Q: What does HSE06 give for Lu3ScO6 (lutetium scandium oxide) (Ia-3)?
A: The calculated VBM–CBM gap is 5.41 eV.

Task: estimate the r2SCAN result for intermetallic LiMg2Ga (Fm-3m).
Answer: calculated VBM–CBM gap 0.00 eV

Q: What does HSE06 give for Cu4B4TeSe7 (P1)?
A: The calculated VBM–CBM gap is 2.48 eV.

Task: estimate the r2SCAN result for SrNd3Te4 (Pm-3m) (remark: 4f levels left out).
Answer: calculated VBM–CBM gap 0.00 eV

Task: estimate the DD-r2SCANH with spin-orbit coupling result for HfMo2O8 (hafnium molybdenum oxide) (P-3m1).
Answer: calculated VBM–CBM gap 6.08 eV

Task: estimate the r2SCAN+rVV10 result for K4Tl8La4SeS11 (Pm).
Answer: calculated VBM–CBM gap 1.90 eV

Q: What does GW (G0W0@r2SCAN) give for Si4BC4P (R3m)?
A: The calculated VBM–CBM gap is 1.91 eV.

Task: estimate the HSE06 result for Ta2Zr3Hf2ZnO16 (P1).
Answer: calculated VBM–CBM gap 4.66 eV

Q: What does HSE06+D3 give for Li2SrS2 (lithium strontium sulfide) (Pnma)?
A: The calculated VBM–CBM gap is 3.78 eV.

Q: What does GW (G0W0@r2SCAN) give for B2P2O7F2 (R-3)?
A: The calculated VBM–CBM gap is 11.35 eV.

Task: estimate the HSE06 result for GaAl3N4 (Pm).
Answer: calculated VBM–CBM gap 4.95 eV
Measurements on GaAl3N4 (alloy, P63mc) find a band gap of 5.2 eV (film, doped, 295 K, photoluminescence).

Task: estimate the GW (G0W0@r2SCAN) result for NiAs-type MgS (P63/mmc).
Answer: calculated VBM–CBM gap 5.41 eV

Q: What does HSE06 give for HgZn2Sb3 (mercury zinc antimonide) (P21/c)?
A: The calculated VBM–CBM gap is 0.57 eV.

Task: estimate the r2SCAN result for LiMgAlO3 (lithium magnesium aluminum oxide) (Imm2).
Answer: calculated VBM–CBM gap 6.11 eV

Task: estimate the r2SCAN+U+rVV10 result for SnVF8 (tin vanadium fluoride) (Pmna).
Answer: calculated VBM–CBM gap 2.12 eV

Q: What does HSE06 give for LaCaHOCl2 (P4/nmm)?
A: The calculated VBM–CBM gap is 5.08 eV.

Task: estimate the HSE06 result for LaSbSiO6 (P6322).
Answer: calculated VBM–CBM gap 5.73 eV

Task: estimate the DD-r2SCANH with spin-orbit coupling result for WMgYLiN4 (P21/c).
Answer: calculated VBM–CBM gap 4.27 eV

Q: What does HSE06 give for NaCl-type RaO?
A: The calculated VBM–CBM gap is 3.12 eV.

Task: estimate the DD-r2SCANH with spin-orbit coupling result for GeSi3 (R-3m).
Answer: calculated VBM–CBM gap 1.00 eV

Q: What does r2SCAN give for HfTiO4 (hafnium titanium oxide) (P2/c)?
A: The calculated VBM–CBM gap is 3.62 eV.
In the lab, HfTiO4 (orthorhombic, Pbcn) shows an optical gap of 3.42 eV (film, annealed, indirect allowed transition, XPS Hf:Ti 0.38:0.62, optical absorption).

Q: What does HSE06 give for Li13I17 (lithium iodide) (C2)?
A: The calculated VBM–CBM gap is 2.24 eV.

Q: What does HSE06 give for Gd3AlTa4O12 (gadolinium aluminum tantalum oxide) (Pm)?
A: The calculated VBM–CBM gap is 1.81 eV.

Q: What does HSE06 give for LiGaGeO4 (R3)?
A: The calculated VBM–CBM gap is 5.18 eV.

Task: estimate the DD-r2SCANH with r2SCAN's spin-orbit coupling result for V3Zn3Na4O12Cl (P63).
Answer: calculated VBM–CBM gap 7.57 eV

Q: What does DD-r2SCANH with spin-orbit coupling give for CaBi2O6 (calcium bismuth oxide) (P-31m)?
A: The calculated VBM–CBM gap is 3.52 eV.

Task: estimate the HSE06+D3 result for MoSe2 (molybdenum selenide) (P63/mmc).
Answer: calculated VBM–CBM gap 1.12 eV
Experimentally, it has a band gap of 1.1 eV (2H, indirect).

Q: What does r2SCANh give for Ta6Sr3Si4O26 (P-62m)?
A: The calculated VBM–CBM gap is 4.57 eV.

Q: What does r2SCAN+rVV10 give for Hf2Co2SnTe (hafnium cobalt tin telluride) (P-4m2)?
A: The calculated VBM–CBM gap is 1.11 eV.

Q: What does HSE06 give for ZnLa2BaTe4S (I4/mcm)?
A: The calculated VBM–CBM gap is 1.38 eV.

Q: What does r2SCAN give for pyrite-type MnSe2 (Pa-3)?
A: The calculated VBM–CBM gap is 0.77 eV.

Task: estimate the GW (G0W0@r2SCAN) result for LiAlC (F-43m).
Answer: calculated VBM–CBM gap 1.87 eV